Computed values

Q: What does PBEsol+DMFT give for a neutral H interstitial in Ba4MnTaO8 [Cmmm] (28-atom cell)?
A: The largest lasting moment of a d shell in the paramagnet is 4.778 μB and the largest instantaneous moment of a d shell is 4.801 μB.

Task: estimate the r2SCAN+SOC result for V₂NiSe₆ [C2/m].
Answer: density of states within about 0.4 eV of the Fermi level 0.305 states/eV per atom

Q: What does DFT (PBEsol) give for Ag substituting for Ir in SrIrNi [Imma] (1 in 12)?
A: The density of states within about 0.4 eV of the Fermi level is 0.769 states/eV per atom.

Q: What does DFT (LDA) give for PtFe [C2/m]?
A: The density of states within about 0.2 eV of the Fermi level is 0.968 states/eV per atom, the mean Fermi velocity is 3.068 10⁵ m/s, the spin polarisation near the Fermi level is -21.88 % and the largest spin moment on one atom is 2.721 μB.
Measurements on PtFe (P4/mmm) find an ordered moment of 2.8 μB (for Fe).

Task: estimate the hybrid DFT (HSE06) result for Mo10B4AsP [I422].
Answer: energy of formation -0.39 eV per atom

Q: What does DFT (PBEsol) give for the (11-20) surface of MgCd2S2Te [P3m1] (4.2 Å film)?
A: The calculated band gap is 2.46 eV.

Task: estimate the hybrid DFT (HSE06) result for the neutral S vacancy (VS) in ordered InGaS₁.₅Se₁.₅ [R3] (40-atom cell).
Answer: calculated widest gap near the Fermi level 0.377 eV and calculated gap between filled and empty levels 0.377 eV

Q: What does DD-r2SCANH give for a Pd-on-Al substitution (PdAl) in zinc-blende AlP (1 in 27) (remark: doubtful)?
A: The calculated widest gap near the Fermi level is 0.995 eV, the calculated gap between filled and empty levels is 0.995 eV, the net spin moment of the cell is 3 μB and the largest spin moment on one atom is 0.829 μB.
As measured, undoped AlP (F-43m) has a band gap of 2.45 eV (300 K, indirect absorption edge).

Q: What does r2SCAN+SOC give for ZnPdAgCa₂ [C2/c]?
A: The density of states within about 0.4 eV of the Fermi level is 0.475 states/eV per atom.

Q: What does MS2 give for Ir₂Hf₂La [I4/mmm]?
A: The density of states within about 0.4 eV of the Fermi level is 0.765 states/eV per atom.

Q: What does DFT (PBEsol) give for Fe substituting for Ir (next to 10 Ir and 2 Mn) in MnIr8 [I4/mmm] (1 in 24)?
A: The density of states within about 0.4 eV of the Fermi level is 0.937 states/eV per atom, the spin polarisation near the Fermi level is 5.49 % and the largest spin moment on one atom is 2.011 μB.

Q: What does DFT (PBEsol) give for MgCdSSe [Cm]?
A: The lowest optical phonon at the zone centre (negative if imaginary) is 41.18 cm⁻¹.

Q: What does hybrid DFT (HSE06) give for CdPb₂SeTe₂ [C2/m]?
A: The lattice constant a is 14.77 Å, the lattice constant b is 4.425 Å, the lattice constant c is 12.63 Å, the density is 7.652 g/cm³, the mean distance to the nearest neighbour is 2.971 Å and the β of the conventional cell is 115.2 °.

Q: What does DFT (r2SCAN) give for neutral antisite P on the In sublattice (PIn) in Ga₂InP₃ [P2] (24-atom cell, from the pure elements)?
A: The defect formation energy is 2.67 eV.

Task: estimate the DFT (PBEsol) result for In₄PdIrBa₂ [Amm2].
Answer: density of states within about 0.2 eV of the Fermi level 0.425 states/eV per atom

Task: estimate the DFT (r2SCAN) result for In substituting for Mg in Mg2LaPt2 [P2/m] (1 in 12).
Answer: density of states within about 0.4 eV of the Fermi level 0.513 states/eV per atom